With r2SCAN meta-GGA, we obtain for GaAuO2 (P4/mmm, no. 123) a mean Fermi velocity of 1.906 10⁵ m/s.
Calculations on ZrAu (Pm-3m) (on the lattice of TiAu) with DFT (PBEsol) yield a mean Fermi velocity of 4.708 10⁵ m/s.
With r2SCAN meta-GGA, we obtain for WO2Cl (P4/mmm) (+0.8% biaxial strain in the (001) plane) a mean Fermi velocity of 6.547 10⁵ m/s.
With DFT (PBE), we obtain for L21 AlFeCo2 a mean Fermi velocity of 6.383 10⁵ m/s and a largest spin moment on one atom of 2.741 μB. Experimentally, CoFe0.5Al0.5 (Pm-3m) has an ordered moment of 2.68 μB (film, 10 nm, for Fe, 300 K, XMCD sum rules).
With vdW-DF, we obtain for hcp In (remark: doubtful) a mean Fermi velocity of 11.16 10⁵ m/s.
With r2SCAN meta-GGA, we obtain for CdSnSe2 (P4/mmm, no. 123) (uniaxial strain ∥ [001]: +1.2%) (remark: doubtful) a mean Fermi velocity of 7.028 10⁵ m/s.
With DFT (PBEsol), we obtain for ZrHfN2 (P-6m2, no. 187) (remark: doubtful) a mean Fermi velocity of 4.800 10⁵ m/s.
Calculations on HgPbSeTe (R3m, no. 160) with DFT (PBE) yield a mean Fermi velocity of 4.907 10⁵ m/s.
With r2SCAN meta-GGA, we obtain for L12 Pt3Pd (strained +1.2% in shear between [110] and [001]) (remark: doubtful) a mean Fermi velocity of 2.895 10⁵ m/s.
Calculations on NiPdCoFe (Pmmm, no. 47) with DFT (PBE) (remark: doubtful) yield a mean Fermi velocity of 3.717 10⁵ m/s.
Calculations on L12 Al3Lu ((001)-plane biaxial strain: +2%) with WC (remark: doubtful) yield a mean Fermi velocity of 6.942 10⁵ m/s.
Calculations on CuCdO2 (P4/mmm, no. 123) with DFT-LDA yield a mean Fermi velocity of 5.989 10⁵ m/s.